2H-LiTaSe2 (space group P6_3/mmc); HSE; calculated least direct gap 1.80 eV
calcium zirconium nitride (CaZrN2) (space group I4_1/amd); r²SCAN; calculated band gap 0.39 eV
LiSi2As3 (space group Cmc21); G0W0 from r2SCAN; least direct gap by G0W0 from r2SCAN 2.26 eV; excess of the least direct gap over the band gap by G0W0 from r2SCAN 0.32 eV
AgICl2 (space group C2/m); r2SCAN+D4; volume 27.6 Å³ per atom
lithium strontium arsenide (LiSrAs) (space group Pnma); GW (G0W0 from r2SCAN); calculated band gap 2.15 eV
lutetium cobalt carbide (LuCoC2) (space group Amm2); r2SCAN, from the optical spectrum; plasma energy of the free electrons 2.64 eV
Cu2BeSiSe4 (space group I-4); r²SCAN; density-of-states mass of the electrons 0.43 mₑ; electron mass in the lightest direction 0.29 mₑ; electron mass in the heaviest direction 0.318 mₑ; electrons' distance to the next band at their edge 0.30 eV; density-of-states mass of the holes 0.726 mₑ; hole mass in the lightest direction 0.574 mₑ
ordered CoAs0.5P1.5 (space group P2_1); r²SCAN (remark: without LO-TO splitting); highest zone-center phonon 477 cm⁻¹
barium palladium phosphide (BaPdP) (space group P6_3/mmc); r2SCAN, for the best-conducting or the mean polarisation; energy of the lowest plasmon for the best-conducting or the mean polarisation 3.01 eV
CsCdP (space group P-6m2); HSE; magnetic moment 0.00 μB per atom
LaTc4Si2 (space group Cmmm); linear response in PBEsol; electron-phonon coupling λ 0.68
defect chalcopyrite zinc aluminum selenide; r²SCAN; Fröhlich coupling α of the electrons 0.53; binding of the electrons' large polaron 19.5 meV; Fröhlich coupling α of the holes 1.32; binding of the holes' large polaron 49.4 meV; mean energy of the longitudinal polar phonons 37 meV; electronic permittivity behind the polarons 5.64
AuSe2Cl (space group Cmcm), temperature: 300, doping: 20; r²SCAN; calculated band gap with spin-orbit coupling, negative for an overlap -0.25 eV
Lu3SbO6 (space group R3); HSE; calculated least direct gap 3.91 eV
CaRuBeH6 (space group P3m1); HSE; calculated least direct gap 4.24 eV
potassium lanthanum selenide (KLaSe2) (space group P6_3/mmc); DD-r2SCANH with spin-orbit coupling; excess of the least direct gap over the band gap by DD-r2SCANH 0.33 eV
InOBr (indium oxybromide) (space group Pmmn); r2SCAN+rVV10; density-of-states mass of the electrons 0.284 mₑ; electron mass in the lightest direction 0.249 mₑ; electron mass in the heaviest direction 0.315 mₑ; electrons' distance to the next band at their edge 2.63 eV; density-of-states mass of the holes 5.109 mₑ; hole mass in the lightest direction 0.577 mₑ
lutetium titanium niobium oxide (LuTiNbO6) (space group P3); r²SCAN; density 6.28 g/cm³; energy above competing phases 46 meV/atom; cohesive energy 6.96 eV/atom
γ-germanium selenide; HSE; calculated least direct gap 0.34 eV; vs expt.: GeSe (Pnma): smallest direct gap 1.15 eV (single crystal, room-temperature absorption)
sodium gold sulfide (NaAuS2) (space group Amm2); r²SCAN; electronic permittivity 6.24; lowest optical vibration at Γ 81 cm⁻¹; highest vibration at Γ, with the longitudinal shift 358 cm⁻¹
SrCa2(O2)3 (space group I4/mmm); r²SCAN; volume 12.7 Å³ per atom
ordered Na1.5Li0.5F (space group R-3m); r2SCAN+rVV10; share of sunlight that a flat surface absorbs 32 %; plasmonic quality −ε1/ε2 at 633 nm 4.79; reflectance at 633 nm 68 %
barium silver antimonide (BaAgSb) (space group P6_3/mmc); r2SCAN+rVV10 (remark: without LO-TO splitting); highest zone-center phonon 147 cm⁻¹
InI2F (space group Cmcm); r2SCAN+rVV10; calculated least direct gap 1.91 eV